Simulation summary

Calculations on rhombohedral Li₂TaNbO₆ (R3, #146) (+0.8% uniaxial deformation along [0001]) with GGA-PBE yield a V/N of 10.9 Å³ per atom.
Calculations on monoclinic Sn₂CdZnO₄ (Pm, #6) with GGA-PBEsol yield an electron effective mass of 0.51 mₑ.
Calculations on rhombohedral BSbGaAl₂As₅ (R3m, #160) with PET-OMat-S (machine-learned potential) yield an elastic stiffness constant C11 of 85.19 GPa, an elastic stiffness constant C12 of 44.14 GPa, an elastic stiffness constant C13 of 32.97 GPa, an elastic stiffness constant C33 of 99.01 GPa and an elastic stiffness constant C44 of -126.1 GPa.
With HSE, we obtain for ceria (CeO₂) a theoretical minimum direct band gap of 3.572 eV. Experiment gives it a smallest direct gap of 3.27 eV (cubic fluorite, powder, UV-vis absorption).
With PET-OMat-S+D3(BJ) (machine-learned potential), we obtain for a two-dimensional crystal of BiSbSe₂Te (biaxial in-plane strain ε = +0.75%) (remark: without LO-TO splitting) an ω_max(Γ) of 188 cm^-1.
With AM05, we obtain for rhombohedral MgZnO₂ (R3m, #160) (-2.25% isotropic strain within the (10-10) plane) a theoretical minimum direct band gap of 1.768 eV. In experiments on MgZnO2 (alloy, P63mc), the band gap is 4.5 eV (film).
Calculations on orthorhombic Ti₂N₂O (Cmc2₁, #36) (-4.5% [100] uniaxial strain, lateral dimensions fixed) with GW (G₀W₀@PBE) yield a theoretical minimum direct band gap of 3.627 eV.
With GGA-PBE, we obtain for orthorhombic Y₂GaSn₂As (Amm2, #38) (-2.4% uniaxial deformation along [100]) an average DOS within approximately ±0.2 eV of the Fermi level of 0.372 states/eV per atom and a stress along the uniaxial loading direction (positive for tension) of -2.858 GPa.
With rSCAN, we obtain for BaReO3 (P63/mmc) an electronic DOS g(EF) of 0.146 states/eV per atom.
With r²SCAN, we obtain for vacancy-ordered double perovskite Cs₂HfI₆ a polycrystalline Poisson's ratio ν (Hill average) of 0.263, a polycrystalline longitudinal sound velocity of 1.905 km/s, a polycrystalline transverse sound velocity of 1.080 km/s and a θD^el of 100.0 K.
With GGA-PBE, we obtain for rock-salt InN a bulk modulus B of 156 GPa. As measured, it has a bulk modulus of 163 GPa (rock-salt, high-pressure phase, zero-pressure value, energy-dispersive XRD).
With HSE, we obtain for ZrO2 (P3121) a theoretical energy band gap of 6.09 eV. Experiment gives ZrO2 (P21/c) a band gap of 5.5 eV.